Calculated properties

In2AlP2As (P3m1, No. 156), (11-20) surface, 6.2 Å film by RPBE => conduction band minimum below the vacuum level 4.4 eV
ordered NbWTe1.5Se2.5, freestanding sheet by DFT-PBE (remark: doubtful: it includes the strain energy of another functional's geometry) => formation enthalpy -0.5 eV atom⁻¹
ScBiSb2Te6, neutral Te-site vacancy (V_Te) (site 4 of 6) in a sheet, 20-atom cell by DFT-PBE (remark: doubtful) => conduction band minimum below the vacuum level 4.5 eV
CdHgPCl (R3m), sheet, 1 layer by PET-MAD-S 1.6+D3(BJ) (machine-learned potential) => formation enthalpy -0.3 eV atom⁻¹
In8TeSeS6 (Cm) by r2SCAN+D3(BJ)-ATM (remark: doubtful: it includes the strain energy of another functional's geometry) => formation enthalpy -0.7 eV atom⁻¹
delta′-dititanium nitride, (001) surface, 4.4 Å film by BLYP => work function 3.0 eV
Pb2LaNbS5O (Pmm2) by DFT-PBE (remark: doubtful: it includes the strain energy of another functional's geometry) => ΔH_mix relative to Pb2LaNbO6 (Pmm2) and Pb2LaNbS6 (Pmm2) 7.357 meV atom⁻¹
2H-BaMnO3 (P63/mmc) by DFT-PBEsol (remark: not the ground state) => mean atomic volume 14 Å^3/atom [measured: volume = 13.54 Å³/atom (diffraction)]
RhCo (P-6m2, No. 187), (11-20) surface, 5.3 Å film by RPBE => work function 4.3 eV
delta-tungsten mononitride by DFT-PBE => a 2.866 Å, unit cell dimension c 2.900 Å, crystallographic density Dx 15.92 g cm⁻³, average nearest-neighbour interatomic distance 2.200 Å, shortest interatomic distance d_min 2.200 Å [measured: a = 2.893, c = 2.826 Å (simple hexagonal, 298 K), density = 15940 kg/m³, or 15.94 g/cm³ (hexagonal)]
PtNiCuAl3 (R3m, No. 160), Pb atom occupying a Pt lattice site (Pb_Pt), 25% Pb by DFT-r2SCAN => a 4.093 Å, unit cell dimension c 20.31 Å, average distance from the impurity site to the 8 nearest atoms 2.748 Å, relative variation of the volume per atom 3.751 %
3R-MoS2 (R3m), sheet, 3 layers by DFT-r2SCAN => mh* (harmonic average over directions) 0.727 mₑ
Mg4AsBr3Cl2 (P31m, No. 157), neutral antisite Cl on the Br sublattice (Cl_Br), 30-atom cell by DFT-PBEsol => calculated maximum gap around the Fermi energy 1.981 eV, calculated occupied-unoccupied gap 1.981 eV
Si3C (P-4m2, No. 115), neutral Si-site vacancy (V_Si) (next to 2 C), 32-atom cell, Si-rich by BLYP (remark: doubtful: it includes the strain energy of another functional's geometry) => defect formation energy 0.4 eV
CoAu (P4/mmm, No. 123), (110) surface, 5.9 Å film by DFT-r2SCAN => density of electronic states g(E) within roughly 0.2 eV on either side of the Fermi level 0.657 states/eV per atom, spin polarisation near the Fermi level -52.02 %, largest atomic spin magnetic moment 2.081 μ_B
wurtzite Si0.5Ge0.5, (11-20) surface, 7.8 Å film, hydrogen-capped by HSE06@PBE => calculated direct gap Eg,dir 2.803 eV
AgAu (P4/mmm) by DFT-PBEsol => density of electronic states g(E) within roughly 0.4 eV on either side of the Fermi level 0.262 states/eV per atom, ΔH_mix from the Fm-3m end members Ag and Au -62.32 meV atom⁻¹
NaCl-type yttrium antimonide, (001) surface, 9.2 Å film by revPBE (remark: doubtful: it includes the strain energy of another functional's geometry) => surface energy per unit area 0.5 J/m^2
LuIn3 (Pm-3m), Zr substituting for Lu, 1 in 8 by DFT-PBEsol => a 4.509 Å, average distance from the impurity site to the 12 nearest atoms 3.168 Å, relative variation of the volume per atom -0.721 %
Si2GeN4 (P21/m, No. 11), (010) surface, 7.5 Å film by rVV10 => conduction band minimum below the vacuum level 5.1 eV
Zr2SeS3, sheet by DFT-PBE => conduction band minimum below the vacuum level 5.3 eV
ordered Sc0.5Ga0.5N (P3m1, No. 156), (11-20) surface, 10.1 Å film by DFT-PBE (remark: doubtful: it includes the strain energy of another functional's geometry) => surface energy per unit area 1.4 J/m^2
cadmium pyroantimonate (Cd2Sb2O7) (Fd-3m, No. 227), neutral O-site vacancy (V_O) (4-fold site), 44-atom cell, from the pure elements by PBEsol+D3(BJ) (remark: doubtful: it includes the strain energy of another functional's geometry) => defect formation energy 3.3 eV
Ti2NbN3 (Immm, No. 71) by RPBE => density of electronic states g(E) within roughly 0.2 eV on either side of the Fermi level 0.429 states/eV per atom
Li2PbGeS4 (I-42m), Al substituting for Ge, 1 in 4 by DFT (LDA) (remark: doubtful: it includes the strain energy of another functional's geometry) => substitutional energy -0.7 eV
ordered Sc0.5In0.5N (P4/mmm, No. 123), (110) surface, 9.2 Å film by WC => calculated band gap Eg 0.0 eV
Ta2O5 (Cmmm), (010) surface, 12.9 Å film by DFT (LDA) => VBM depth below vacuum 5.9 eV
zinc-blende scandium nitride (F-43m, No. 216), (110) surface, 10.3 Å film by DFT-HSE06 => VBM depth below vacuum 4.2 eV
Sr3Sc2S6 (I4/mmm) by DFT-PBE (remark: doubtful: it includes the strain energy of another functional's geometry) => formation enthalpy -1.9 eV atom⁻¹
calcium molybdate (CaMoO4) (I41/a, No. 88), (001) surface, 8.3 Å film by PET-OMAD-S (machine-learned potential) => surface energy per unit area 0.5 J/m^2
β-FeB (Pnma) by DFT-PBEsol => net magnetization 0.6 Bohr magnetons per atom [measured: saturation moment per atom = 0.56 μB (FeB type, bulk magnetic measurements)]
B4N2AsP (R3m, No. 160) by DFT-PBE => a 2.971 Å, unit cell dimension c 29.47 Å, crystallographic density Dx 3.918 g cm⁻³, average nearest-neighbour interatomic distance 1.710 Å, shortest interatomic distance d_min 1.560 Å